{"compound": "LiTiIrSn", "space_group": "F-43m", "method": "LDA", "elastic constant C44 [GPa]": 106.6, "Poisson's ratio (Hill average)": 0.304, "longitudinal speed of sound in a polycrystal [km/s]": 5.239, "transverse speed of sound in a polycrystal [km/s]": 2.782, "elastic Debye temperature [K]": 375.9}
{"compound": "RhNi2Al3", "space_group": "P4/mmm", "method": "PET-OMat-S (machine-learned potential)", "elastic constant C44 [GPa]": 113.7, "Poisson's ratio (Hill average)": 0.298, "longitudinal speed of sound in a polycrystal [km/s]": 6.397, "transverse speed of sound in a polycrystal [km/s]": 3.429, "elastic Debye temperature [K]": 490.4}
{"compound": "NaTlSe2", "space_group": "R3m", "method": "GGA-PBEsol", "elastic constant C44 [GPa]": 10.80, "Poisson's ratio (Hill average)": 0.334, "longitudinal speed of sound in a polycrystal [km/s]": 2.962, "transverse speed of sound in a polycrystal [km/s]": 1.478, "elastic Debye temperature [K]": 168.0}
{"compound": "PtAl4", "space_group": "R-3m", "method": "PET-OMat-S (machine-learned potential)", "elastic constant C44 [GPa]": 34.65, "Poisson's ratio (Hill average)": 0.394, "longitudinal speed of sound in a polycrystal [km/s]": 4.464, "transverse speed of sound in a polycrystal [km/s]": 1.867, "elastic Debye temperature [K]": 249.1}
{"compound": "CuZn2BS4", "space_group": "I-4", "method": "SevenNet-l3i5 (machine-learned potential)", "elastic constant C44 [GPa]": 46.15, "highest zone-centre vibration of the computed cell [cm⁻¹]": 575.0, "Poisson's ratio (Hill average)": 0.310, "longitudinal speed of sound in a polycrystal [km/s]": 5.496, "transverse speed of sound in a polycrystal [km/s]": 2.883, "elastic Debye temperature [K]": 372.4}
{"compound": "Mg2Hg2STe3", "space_group": "R3m", "method": "MACE-MPA-0 (machine-learned potential)", "elastic constant C44 [GPa]": 12.38, "Poisson's ratio (Hill average)": 0.327, "longitudinal speed of sound in a polycrystal [km/s]": 3.253, "transverse speed of sound in a polycrystal [km/s]": 1.650, "elastic Debye temperature [K]": 171.1}
{"compound": "KCdP", "space_group": "P-6m2", "method": "PET-OMat-S (machine-learned potential)", "elastic constant C44 [GPa]": 9.04, "Poisson's ratio (Hill average)": 0.248, "longitudinal speed of sound in a polycrystal [km/s]": 3.863, "transverse speed of sound in a polycrystal [km/s]": 2.237, "elastic Debye temperature [K]": 240.0}
{"compound": "Mg2ScIn", "space_group": "P4/mmm", "method": "PET-OMAD-S (machine-learned potential)", "elastic constant C44 [GPa]": 45.40, "Poisson's ratio (Hill average)": 0.311}
{"compound": "Ti2AlRh", "space_group": "P4/mmm", "method": "HSE12", "elastic constant C44 [GPa]": 76.38}
{"compound": "CsNaAg2Se2", "space_group": "P-3m1", "method": "PET-OMAD-S (machine-learned potential)", "elastic constant C44 [GPa]": 14.62, "Poisson's ratio (Hill average)": 0.279, "longitudinal speed of sound in a polycrystal [km/s]": 3.105, "transverse speed of sound in a polycrystal [km/s]": 1.720, "elastic Debye temperature [K]": 192.9}
{"compound": "LaMo2Si2C", "space_group": "P4/mmm", "method": "PET-OMAD-S (machine-learned potential)", "elastic constant C44 [GPa]": 80.07, "Poisson's ratio (Hill average)": 0.262, "longitudinal speed of sound in a polycrystal [km/s]": 6.364, "transverse speed of sound in a polycrystal [km/s]": 3.614, "elastic Debye temperature [K]": 474.7}
{"compound": "In2AlNSb2", "space_group": "P3m1", "method": "PET-OMat-S (machine-learned potential)", "elastic constant C44 [GPa]": 16.48, "Poisson's ratio (Hill average)": 0.360, "longitudinal speed of sound in a polycrystal [km/s]": 3.508, "transverse speed of sound in a polycrystal [km/s]": 1.639, "elastic Debye temperature [K]": 183.8}
{"compound": "Pt3Ag2Cu", "space_group": "P-3m1", "method": "EAM (force field)", "elastic constant C44 [GPa]": 41.13, "Poisson's ratio (Hill average)": 0.367, "longitudinal speed of sound in a polycrystal [km/s]": 3.942, "transverse speed of sound in a polycrystal [km/s]": 1.808, "elastic Debye temperature [K]": 248.3}
{"compound": "CdMn2SnO6", "space_group": "R3", "method": "PET-OMat-S (machine-learned potential)", "elastic constant C44 [GPa]": 43.77, "Poisson's ratio (Hill average)": 0.309, "longitudinal speed of sound in a polycrystal [km/s]": 5.754, "transverse speed of sound in a polycrystal [km/s]": 3.026, "elastic Debye temperature [K]": 439.4}
{"compound": "Sr2PtAgN", "space_group": "P4/mmm", "method": "PET-OMAD-S (machine-learned potential)", "elastic constant C44 [GPa]": 20.11, "Poisson's ratio (Hill average)": 0.290, "longitudinal speed of sound in a polycrystal [km/s]": 3.748, "transverse speed of sound in a polycrystal [km/s]": 2.040, "elastic Debye temperature [K]": 242.0}
{"compound": "alpha-CuInSe2", "method": "r²SCAN", "elastic constant C44 [GPa]": 33.08, "Poisson's ratio (Hill average)": 0.333, "longitudinal speed of sound in a polycrystal [km/s]": 4.029, "transverse speed of sound in a polycrystal [km/s]": 2.018, "elastic Debye temperature [K]": 231.8, "lab value": "Poisson's ratio = 0.35 (polycrystal, 295 K, from pulse-echo speeds of sound), longitudinal speed of sound = 3.77 km/s (diamond-like, literature experiment), transverse speed of sound = 2.1 km/s (diamond-like, literature experiment), Debye temperature = 221.9 K (chalcopyrite)"}
{"compound": "RhPd2Sn", "space_group": "P4/mmm", "method": "MACE-MPA-0 (machine-learned potential)", "elastic constant C44 [GPa]": 78.19, "Poisson's ratio (Hill average)": 0.321, "longitudinal speed of sound in a polycrystal [km/s]": 4.601, "transverse speed of sound in a polycrystal [km/s]": 2.364, "elastic Debye temperature [K]": 311.2}
{"compound": "Mg3Zn3S4Te2", "space_group": "P3m1", "method": "MACE-MPA-0 (machine-learned potential)", "elastic constant C44 [GPa]": 6.38, "Poisson's ratio (Hill average)": 0.374, "longitudinal speed of sound in a polycrystal [km/s]": 4.059, "transverse speed of sound in a polycrystal [km/s]": 1.823, "elastic Debye temperature [K]": 209.2}
{"compound": "BaSbBiO6", "space_group": "P312", "method": "PET-MAD-S 1.6+D3(BJ) (machine-learned potential)", "elastic constant C44 [GPa]": 32.44, "Poisson's ratio (Hill average)": 0.319, "longitudinal speed of sound in a polycrystal [km/s]": 4.648, "transverse speed of sound in a polycrystal [km/s]": 2.399, "elastic Debye temperature [K]": 314.1}
{"compound": "Ga7P3AsSb3", "space_group": "R3m", "method": "PET-MAD-S 1.6+D3(BJ) (machine-learned potential)", "elastic constant C44 [GPa]": 35.07, "Poisson's ratio (Hill average)": 0.249, "Vickers hardness (empirical estimate) [GPa]": 5.835, "longitudinal speed of sound in a polycrystal [km/s]": 4.765, "transverse speed of sound in a polycrystal [km/s]": 2.754, "elastic Debye temperature [K]": 316.5}
{"compound": "LuGeTe3", "space_group": "P-31m", "method": "SevenNet-0+D3(BJ) (machine-learned potential)", "elastic constant C44 [GPa]": 9.22, "Poisson's ratio (Hill average)": 0.333}
{"compound": "KSrAs", "space_group": "F-43m", "method": "GGA-PBEsol", "elastic constant C44 [GPa]": 10.93, "Poisson's ratio (Hill average)": 0.284, "longitudinal speed of sound in a polycrystal [km/s]": 3.762, "transverse speed of sound in a polycrystal [km/s]": 2.066, "elastic Debye temperature [K]": 209.5}
{"compound": "V2Ru3Zn", "space_group": "P4/mmm", "method": "HSE12", "elastic constant C44 [GPa]": 132.9, "Poisson's ratio (Hill average)": 0.271, "longitudinal speed of sound in a polycrystal [km/s]": 6.650, "transverse speed of sound in a polycrystal [km/s]": 3.728, "elastic Debye temperature [K]": 522.5}
{"compound": "Mn7Al2", "space_group": "P-3m1", "method": "PET-OMat-S (machine-learned potential)", "elastic constant C44 [GPa]": 76.43, "Poisson's ratio (Hill average)": 0.207, "longitudinal speed of sound in a polycrystal [km/s]": 5.906, "transverse speed of sound in a polycrystal [km/s]": 3.588, "elastic Debye temperature [K]": 520.9}
{"compound": "Zr2Ir3Cd2", "space_group": "R-3m", "method": "PET-OMat-S (machine-learned potential)", "elastic constant C44 [GPa]": 25.46, "Poisson's ratio (Hill average)": 0.366, "longitudinal speed of sound in a polycrystal [km/s]": 3.873, "transverse speed of sound in a polycrystal [km/s]": 1.778, "elastic Debye temperature [K]": 222.3}
{"compound": "CaTiIr2", "space_group": "P4/mmm", "method": "MACE-MPA-0 (machine-learned potential)", "elastic constant C44 [GPa]": 42.82, "Poisson's ratio (Hill average)": 0.337, "longitudinal speed of sound in a polycrystal [km/s]": 4.353, "transverse speed of sound in a polycrystal [km/s]": 2.159, "elastic Debye temperature [K]": 277.3}
{"compound": "Cs2KAt3", "space_group": "P-3m1", "method": "PET-MAD-S 1.6 (machine-learned potential)", "remark": "doubtful: it relaxed to a cell whose proportions differ from the given one's by over 8%", "elastic constant C44 [GPa]": 6.71, "Poisson's ratio (Hill average)": 0.339, "longitudinal speed of sound in a polycrystal [km/s]": 1.631, "transverse speed of sound in a polycrystal [km/s]": 0.805, "elastic Debye temperature [K]": 69.22}
{"compound": "SrCaAuAg", "space_group": "F-43m", "method": "HSE06", "elastic constant C44 [GPa]": 13.60, "Poisson's ratio (Hill average)": 0.322, "longitudinal speed of sound in a polycrystal [km/s]": 2.902, "transverse speed of sound in a polycrystal [km/s]": 1.488, "elastic Debye temperature [K]": 164.6}
{"compound": "TaTe4", "space_group": "P4/mcc", "method": "PET-OMAD-S (machine-learned potential)", "elastic constant C44 [GPa]": 12.35, "Poisson's ratio (Hill average)": 0.236, "longitudinal speed of sound in a polycrystal [km/s]": 2.812, "transverse speed of sound in a polycrystal [km/s]": 1.652, "elastic Debye temperature [K]": 177.8}
{"compound": "V2Ir3Ga", "space_group": "P4/mmm", "method": "MACE-MPA-0 (machine-learned potential)", "elastic constant C44 [GPa]": 88.72, "Poisson's ratio (Hill average)": 0.328, "longitudinal speed of sound in a polycrystal [km/s]": 5.057, "transverse speed of sound in a polycrystal [km/s]": 2.556, "elastic Debye temperature [K]": 353.8}
{"compound": "VAu2", "space_group": "I4/mmm", "method": "PET-OMat-S (machine-learned potential)", "remark": "not the ground state", "elastic constant C44 [GPa]": 75.50, "Poisson's ratio (Hill average)": 0.362}
{"compound": "MoGeSi", "space_group": "I4mm", "method": "PET-OMAD-S (machine-learned potential)", "elastic constant C44 [GPa]": 142.5, "Poisson's ratio (Hill average)": 0.196, "longitudinal speed of sound in a polycrystal [km/s]": 6.952, "transverse speed of sound in a polycrystal [km/s]": 4.276, "elastic Debye temperature [K]": 582.4}